Calculated properties

BLYP run on Hg4ZnSe5 [R3m], -1% biaxial strain in the (0001) plane finished: computed energy gap = 0.00 eV
DFT (PBEsol) run on HfZr2TiO8 [Cm] finished: computed energy gap = 2.89 eV
PBE0@PBE run on GaAl2P3 [I-4m2] finished: computed energy gap = 2.89 eV
DFT (LDA) run on hcp palladium, at 6 GPa finished: computed energy gap = 0.00 eV [experiment: Pd (Fm-3m) at ambient pressure: band gap 0 eV (a metal, no gap)]
DFT (PBE) run on KNaH2S2 [Pm], -1.5% biaxial strain in the (001) plane, other dimensions held finished: computed energy gap = 2.91 eV
HSE06@PBE run on In2GeSiO7 [Cm], -2.25% biaxial strain in the (001) plane finished: computed energy gap = 4.30 eV
rSCAN run on Ge2Si3 [Cm], -2% biaxial strain in the (010) plane finished: computed energy gap = 0.38 eV
r2SCAN+rVV10 run on HfSnO4 [P-4m2], at 20 GPa finished: computed energy gap = 2.86 eV
DFT (r2SCAN) run on GaN [P63/mmc], at 2 GPa finished: computed energy gap = 1.77 eV [experiment: GaN (phase not stated) at ambient pressure: band gap 3.4 eV (direct, approximate)]
DFT (PBEsol) run on Al4AsP3 [P-43m], -0.75% biaxial strain in the (111) plane finished: computed energy gap = 1.09 eV
DFT (PBE) run on ZrSn4S8Se2 [P3m1] finished: computed energy gap = 0.53 eV
PW91 run on wurtzite SiGe [P63mc] finished: computed energy gap = 0.48 eV [experiment: Si0.5Ge0.5 (alloy, amorphous): optical gap 1.43 eV (film, hydrogenated a-Si,Ge:H, about 50 at.% Ge, magnetron sputtered, Tauc plot)]
HSE06@PBE run on Ga2TeSe [P63mc] finished: computed energy gap = 1.06 eV [experiment: GaTe0.5Se0.5 (alloy, monoclinic, C2/m): band gap 1.8 eV (nanostructure, photoluminescence)]
PW91 run on LiZnSbS4 [I-4], at 0.5 GPa finished: computed energy gap = 1.77 eV
HSE06@PBE run on Al4TeSeS2 [P3m1], at 3 GPa finished: computed energy gap = 0.90 eV
DFT (PBE) run on rhombohedral barium titanate, -3% biaxial strain in the (0001) plane finished: computed energy gap = 2.33 eV [experiment: unstrained BaTiO3 (perovskite, P4mm): band gap 3.3 eV (approximate)]
hybrid DFT (HSE06) run on BaSrHf2O6 [Amm2] finished: computed energy gap = 5.22 eV
HSE06@PBE run on quartz (silica) [P3221], -1% biaxial strain in the (0001) plane finished: computed energy gap = 7.58 eV [experiment: unstrained SiO2 (quartz, P3121): band gap 9.0 eV (approximate)]
B3LYP run on Al4Sb3P [P-43m], on the lattice of Al4As3P finished: computed energy gap = 1.79 eV
DFT (PBEsol) run on FeAg3 [Pmm2] finished: computed energy gap = 0.00 eV
HSE06@PBE run on Na3LiBrCl3 [R3m] finished: computed energy gap = 5.70 eV
hybrid DFT (HSE06) run on InGa2ScN4 [P-42m] finished: computed energy gap = 2.97 eV
HSE06@PBE run on BaAl2SnO6 [R32] finished: computed energy gap = 1.70 eV
DFT (PBE) run on MgCo4O5 [R3m] finished: computed energy gap = 0.00 eV